DFT results

- C2 Si1 Ti1 (R3m), biaxially strained by +1.5% in the (0001) plane: PBEsol lattice constant a 3.217 Å, lattice constant c 15.86 Å, density 3.506 g/cm³, mean distance to the nearest neighbour 1.937 Å, shortest distance from C to its first shell of neighbours 1.900 Å, longest distance from C to its first shell of neighbours 2.063 Å
- molybdenum: PBEsol lattice constant a 3.132 Å, density 10.37 g/cm³, mean distance to the nearest neighbour 2.712 Å, mean distance from Mo to its 8 nearest neighbours 2.712 Å; vs observed: a = 3.147 Å (powder, 298 K, X-ray diffraction), density 10.22 g/cm³ (at STP)
- potassium sulfide (Fm3̄m): PBEsol lattice constant a 7.344 Å, density 1.849 g/cm³, mean distance to the nearest neighbour 3.180 Å, shortest distance from K to its first shell of neighbours 3.180 Å, longest distance from K to its first shell of neighbours 3.180 Å; vs observed: a = 7.391 Å (antifluorite), density 1.8 g/cm³ (fluorite, X-ray)
- N2 Sr2 Zn1 (I4/mmm): PBEsol lattice constant a 3.826 Å, lattice constant c 12.71 Å, density 4.793 g/cm³, mean distance to the nearest neighbour 2.102 Å, shortest distance from Sr to its first shell of neighbours 2.519 Å, longest distance from Sr to its first shell of neighbours 2.712 Å; vs observed: a = 3.857, c = 12.935 Å (diffraction)
- carobbiite (potassium fluoride): PBEsol lattice constant a 5.309 Å, density 2.578 g/cm³, mean distance to the nearest neighbour 2.655 Å, mean distance from F to its 6 nearest neighbours 2.655 Å; vs observed: a = 5.35 Å (single crystal), density 2.48 g/cm³ (carobbiite)
- Al1 Ga1 O3 (R3m), biaxially strained by +1% in the (0001) plane: rev-vdW-DF2 lattice constant a 3.059 Å, density 4.725 g/cm³, mean distance to the nearest neighbour 1.871 Å, shortest distance from Al to its first shell of neighbours 1.921 Å, longest distance from Al to its first shell of neighbours 2.087 Å
- tetragonal lead titanate (P4mm): r2SCAN lattice constant a 3.867 Å, density 7.713 g/cm³, mean distance to the nearest neighbour 1.994 Å; vs observed: a = 3.9, c = 4.14 Å (tetragonal perovskite (E2_1)), density 7.9 g/cm³ (single crystal)
- As2 Ca1 Mg2 (P3̄m1): PBEsol lattice constant a 4.338 Å, lattice constant c 7.041 Å, density 3.453 g/cm³, mean distance to the nearest neighbour 2.722 Å, shortest distance from As to its first shell of neighbours 2.640 Å, longest distance from As to its first shell of neighbours 3.048 Å; vs observed: a = 4.34, c = 7.13 Å (CaAl2Si2 type, trigonal, literature diffraction), density 3.4 g/cm³ (Al2CaSi2 type, X-ray density)
- Ga3 P2 Sb1 (I4̄m2): PBEsol lattice constant a 4.005 Å, lattice constant c 16.97 Å, density 4.793 g/cm³, mean distance to the nearest neighbour 2.423 Å
- WC-type molybdenum phosphide, external pressure of 16 GPa: PBEsol lattice constant a 3.131 Å, lattice constant c 3.134 Å, density 7.921 g/cm³, mean distance to the nearest neighbour 2.392 Å, shortest distance from Mo to its first shell of neighbours 2.392 Å, longest distance from Mo to its first shell of neighbours 2.392 Å; vs observed: MoP (hexagonal, P-6m2) at ambient pressure: a = 3.222, c = 3.191 Å, density 7.34 g/cm³ (298 K)
- HfTiGe2Si2 (F222): PBEsol lattice constant a 4.993 Å, lattice constant b 8.541 Å, lattice constant c 8.787 Å, density 7.582 g/cm³, mean distance to the nearest neighbour 2.615 Å
- lithium zinc thiophosphate (I4̄): PBEsol lattice constant a 5.723 Å, lattice constant c 8.891 Å, density 2.640 g/cm³, mean distance to the nearest neighbour 2.143 Å, shortest distance from S to its first shell of neighbours 2.053 Å, longest distance from S to its first shell of neighbours 2.415 Å; vs observed: a = 5.738, c = 8.914 Å (diffraction)
- delafossite CuRhO2 (R-3m), +1.6% biaxial strain in the (0001) plane: r2SCAN lattice constant a 3.139 Å, lattice constant c 16.87 Å, density 6.869 g/cm³, mean distance to the nearest neighbour 1.887 Å, shortest distance from Rh to its first shell of neighbours 2.061 Å, longest distance from Rh to its first shell of neighbours 2.061 Å; vs observed: unstrained CuRhO2 (R-3m): a = 3.082, c = 17.094 Å (powder X-ray diffraction at room temperature)
- alpha-molybdenum diboride (P6/mmm): r2SCAN lattice constant a 3.023 Å, lattice constant c 3.309 Å, density 7.456 g/cm³, mean distance to the nearest neighbour 1.965 Å; vs observed: a = 3, c = 3.1 Å (hexagonal), density 7.78 g/cm³ (hexagonal, theoretical density)
- HfNb2CN2 (P-3m1): PBEsol lattice constant a 3.152 Å, lattice constant c 7.682 Å, density 10.16 g/cm³, mean distance to the nearest neighbour 2.204 Å
- C15 YIr₂: PBEsol lattice constant a 7.493 Å, density 14.94 g/cm³, mean distance to the nearest neighbour 2.802 Å; vs observed: a = 7.524 Å (C15 Cu2Mg type)
- Ba1 Cu2 S2 (I4/mmm), biaxially strained by +1.5% in the (001) plane: PBEsol lattice constant a 3.897 Å, lattice constant c 12.26 Å, density 5.860 g/cm³, mean distance to the nearest neighbour 2.546 Å, shortest distance from Ba to its first shell of neighbours 3.245 Å, longest distance from Ba to its first shell of neighbours 3.245 Å; vs observed: unstrained Ba1 Cu2 S2 (I4/mmm): a = 3.91 Å
- niggliite (PtSn), biaxially strained by -3.6% in the (0001) plane: PBEsol lattice constant a 3.976 Å, lattice constant c 5.604 Å, density 13.59 g/cm³, mean distance to the nearest neighbour 2.689 Å, shortest distance from Pt to its first shell of neighbours 2.689 Å, longest distance from Pt to its first shell of neighbours 2.802 Å; vs observed: unstrained PtSn (NiAs type, P63/mmc): a = 4.1, c = 5.43 Å (composition may deviate from nominal); unstrained PtSn (niggliite, nickeline group, P63/mmc): density 13.18 g/cm³
- hexagonal zinc telluride (P6₃mc), biaxially strained by -2.4% in the (0001) plane: PBEsol lattice constant a 4.178 Å, lattice constant c 7.142 Å, density 5.937 g/cm³, mean distance to the nearest neighbour 2.593 Å, shortest distance from Te to its first shell of neighbours 2.593 Å, longest distance from Te to its first shell of neighbours 2.620 Å; vs observed: unstrained ZnTe (hexagonal high-temperature form, P63mc): a = 4.31, c = 7.09 Å (high-temperature form, above 430 C); unstrained ZnTe (zinc blende, F-43m): density 5.54 g/cm³
- rhombohedral barium titanate: PBEsol lattice constant a 5.635 Å, lattice constant c 6.923 Å, density 6.102 g/cm³, mean distance to the nearest neighbour 2.063 Å, shortest distance from Ba to its first shell of neighbours 2.760 Å, longest distance from Ba to its first shell of neighbours 2.888 Å; vs observed: a = 5.654, c = 6.954 Å (diffraction); BaTiO3 (phase not stated): density 6.02 g/cm³ (with 0.45 wt% Fe2O3)
- InGaN2 (R3m), -0.5% uniaxial strain along [0001]: PBEsol lattice constant a 3.351 Å, lattice constant c 16.44 Å, density 6.622 g/cm³, mean distance to the nearest neighbour 1.990 Å, shortest distance from N to its first shell of neighbours 1.918 Å, longest distance from N to its first shell of neighbours 2.157 Å
- HfSiC2 (R3m), +2% uniaxial strain along [0001]: r2SCAN lattice constant a 3.284 Å, lattice constant c 17.01 Å, density 7.232 g/cm³, mean distance to the nearest neighbour 1.979 Å, shortest distance from Hf to its first shell of neighbours 2.102 Å, longest distance from Hf to its first shell of neighbours 2.250 Å
- Mg1 O2 Zn1 (P6̄m2), biaxially strained by -1% in the (0001) plane: PBEsol lattice constant a 3.437 Å, lattice constant c 4.322 Å, density 4.571 g/cm³, mean distance to the nearest neighbour 1.984 Å, shortest distance from Mg to its first shell of neighbours 1.984 Å, longest distance from Mg to its first shell of neighbours 2.161 Å
- zinc oxide, biaxially strained by +0.5% in the (0001) plane: PBEsol lattice constant a 3.248 Å, lattice constant c 5.189 Å, density 5.703 g/cm³, mean distance to the nearest neighbour 1.973 Å, shortest distance from Zn to its first shell of neighbours 1.973 Å, longest distance from Zn to its first shell of neighbours 1.980 Å; vs observed: unstrained ZnO (hexagonal, P63mc): density 5.7 g/cm³ (293 K); unstrained ZnO (wurtzite, P63mc): a = 3.247 Å (4 K, X-ray powder diffraction)